With PBEsol0, we obtain for In4Se3S (P3m1) a theoretical Eg^dir of 1.705 eV.

With HSE06, we obtain for GeO (Pnma) a theoretical Eg^dir of 2.415 eV.

With HSE06, we obtain for Sn3S4Se2 (P-3m1) a theoretical Eg^dir of 1.892 eV.

Calculations on HfPtSe4 (C2/m) (-2% biaxial strain in the (100) plane) with HSEsol yield a theoretical Eg^dir of 1.031 eV.

Calculations on SnZnS2 (P-6m2) (at 0.5 GPa) with HSE06@PBE yield a theoretical Eg^dir of 1.102 eV.

Calculations on GeSi2N4 (P21/m) with PBE0@PBE yield a theoretical Eg^dir of 6.119 eV.

With HSEsol, we obtain for AlCuO2 (R-3m) a theoretical Eg^dir of 3.166 eV.

Calculations on MoO3-II (P21/m) (+0.5% uniaxial strain along [010]) with LDA yield a theoretical Eg^dir of 2.157 eV. Measurements on MoO3 (orthorhombic alpha-MoO3, Pnma) find a smallest direct gap of 3.2 eV (nanostructure, diffuse reflectance spectroscopy).

With HSE06@PBE, we obtain for AlGaO3 (I4/mcm) a theoretical Eg^dir of 1.660 eV. When AlGaO3 (alloy, R-3c) is measured, the band gap is 6.45 eV (film, XPS energy-loss onset).

With r2SCAN, we obtain for Al3InP3As (Pmm2) a theoretical Eg^dir of 1.891 eV.

With HSE06@PBE, we obtain for vacancy-ordered double perovskite PtRb2Cl6 (Fm-3m) (on the lattice of Cs2PtCl6) a theoretical Eg^dir of 3.429 eV.

Calculations on TaScO4 (Cmmm) with PBE yield a theoretical Eg^dir of 2.564 eV.

With LDA, we obtain for 3C-SiC a theoretical Eg^dir of 4.509 eV. Measurements on SiC (F-43m) find a smallest direct gap of 6.0 eV (cubic, 300 K).

With HSE03, we obtain for cubic Ag2O (Pn-3m) (+1.6% uniaxial strain along [110], other dimensions held) a theoretical Eg^dir of 0.843 eV. When unstrained Ag2O (Pn-3m) is measured, the band gap is 1.2 eV (approximate value).

With HSE06@PBE, we obtain for ZrHf3S8 (C2/m) a theoretical Eg^dir of 1.770 eV.

Calculations on B2NP (P-6m2) with HSE06@PBE yield a theoretical Eg^dir of 0.759 eV.